Computed values

With sX-LDA, we obtain for SiP in No. 166 (-2% (0001) biaxial strain) a calculated lowest direct bandgap of 2.510 eV. Experimentally, unstrained SiP (Cmc21) has a band gap of 1.71 eV.
Calculations on Ag2GeS2Te in No. 36 (sheared by +1.5% between the [010] and [001] axes) with PBEsol+D3(BJ) yield a calculated lowest direct bandgap of 0.386 eV.
With HSE06, we obtain for InGa3AlN5 in No. 44 a calculated lowest direct bandgap of 2.418 eV.
With r²SCANh, we obtain for RbBa2TaO5 in Immm (-0.8% biaxial strain in the (010) plane) a calculated lowest direct bandgap of 4.675 eV.
With PBEsol, we obtain for KInRuH6 in No. 149 a calculated lowest direct bandgap of 2.176 eV.
With HSE06, we obtain for InAlO3 in R3c a calculated lowest direct bandgap of 4.123 eV.
With SCAN, we obtain for Sn2GeSi5 in No. 111 (uniaxially strained by +4.5% along [110]) (remark: doubtful: the gap is so narrow that the bands may be crossed or inverted) a calculated lowest direct bandgap of 0.210 eV.
Calculations on CdGaAlSSe3 in No. 1 with HSE06 yield a calculated lowest direct bandgap of 2.949 eV.
Calculations on tetragonal SiS2 ([110] axis strained by +2.25%, remaining dimensions unchanged) with HSE12s yield a calculated lowest direct bandgap of 4.524 eV.
Calculations on Rb2LiIrBr6 in No. 164 (same cell size and shape as Cs2LiIrBr6) with rSCAN yield a calculated lowest direct bandgap of 2.061 eV.
Calculations on CdZn4Te5 in No. 156 (+2% biaxial strain parallel to (0001), zero out-of-plane strain) with HSE06 yield a calculated lowest direct bandgap of 1.768 eV.
With LC-ωPBE, we obtain for NaO in No. 194 a calculated lowest direct bandgap of 9.717 eV.
With vdW-DF3-opt2, we obtain for Ti2SnGeO8 in Cmmm (on the lattice of Hf2SnGeO8) a calculated lowest direct bandgap of 1.076 eV.
Calculations on TlScCdF6 in P312 with HSE06 yield a calculated lowest direct bandgap of 5.965 eV.
With HSE06, we obtain for CaIn2S4 in No. 66 (same cell size and shape as CaGa2S4) a calculated lowest direct bandgap of 3.191 eV. As measured, unstrained CaIn2S4 (Fd-3m) has an optical gap of 2.03 eV (powder, direct, hydrothermal microspheres, UV-Vis DRS Tauc plot).
Calculations on CaAgPO4 in No. 82 with PBE0 yield a calculated lowest direct bandgap of 5.332 eV.
Calculations on orthorhombic WO3 in No. 60 (uniaxially strained by +1% along [100]) with DSH yield a calculated lowest direct bandgap of 3.649 eV. Measurements on unstrained WO3 (P21/c) find a smallest direct gap of 3.5 eV (direct optical gap, photoelectrochemical).
Calculations on ZnIn4Sb4S in No. 160 with HSE06 yield a calculated lowest direct bandgap of 0.287 eV.
With SOGGA11-X, we obtain for zincblende CdS in No. 216 (uniaxially strained by -2% along [110]) a calculated lowest direct bandgap of 3.831 eV. Measurements on unstrained CdS (zincblende, F-43m) find a band gap of 2.4 eV (300 K, direct).
With HSE06, we obtain for Ga2CS in I-42d a calculated lowest direct bandgap of 2.528 eV.
With HSE06, we obtain for Na2Ga2O2SSe in No. 6 (-1% (001) biaxial strain) a calculated lowest direct bandgap of 3.574 eV.
Calculations on SnPb2SSe2 in No. 164 with HSE12s yield a calculated lowest direct bandgap of 0.372 eV.
With HSE06, we obtain for CdV2O6 in C2/m a calculated lowest direct bandgap of 4.071 eV.
With QSGW, we obtain for SrCa2SSe2 in No. 71 a calculated lowest direct bandgap of 4.844 eV.
With HISS+SOC, we obtain for Sn2Mg2S3Se in No. 25 a calculated lowest direct bandgap of 0.820 eV and a hole conductivity effective mass (directional harmonic mean) of 0.472 m0.
Calculations on Na2BiInS4 in P2/m with HSE12s yield a calculated lowest direct bandgap of 2.671 eV and a hole conductivity effective mass (directional harmonic mean) of 0.808 m0.
With M08-HX, we obtain for LaBN2 in R-3m (-1.5% biaxial strain in the (10-10) plane) a calculated lowest direct bandgap of 6.582 eV.
With PBE0, we obtain for hexagonal Al4SiC4 ([1-100] axis strained by +3%, remaining dimensions unchanged) a calculated lowest direct bandgap of 3.268 eV, a strain energy of 11.41 meV atom⁻¹ and an applied uniaxial stress (σ > 0 for tension) of 10.63 GPa. In experiments on unstrained Al4SiC4 (hexagonal wurtzite-type Al4SiC4, P63mc), the smallest direct gap is 3.2 eV (phase modulated spectroscopic ellipsometry).
Calculations on LiAgAl2Se4 in I-42m with mTASK yield a calculated lowest direct bandgap of 3.684 eV.
Calculations on Rb2CdSnBr6 in No. 146 with vdW-DF3-opt1 yield a calculated lowest direct bandgap of 2.124 eV.
With r²SCANh+SOC, we obtain for Ga2SbB2P5 in No. 8 (remark: doubtful) a calculated lowest direct bandgap of 1.385 eV.
With HSE06, we obtain for SnGe3Si6 in No. 160 (+1.2% (0001) biaxial strain) a calculated lowest direct bandgap of 0.738 eV, a strain energy of 3.813 meV atom⁻¹ and an average in-plane stress (tensile positive) of 2.245 GPa.